First-principles data

compound  theory  remark  average volume per atom [Å3/atom]  expt.
rock salt CrN  PBE  not the ground state; doubtful  8.9  volume 8.92 Å³/atom (diffraction)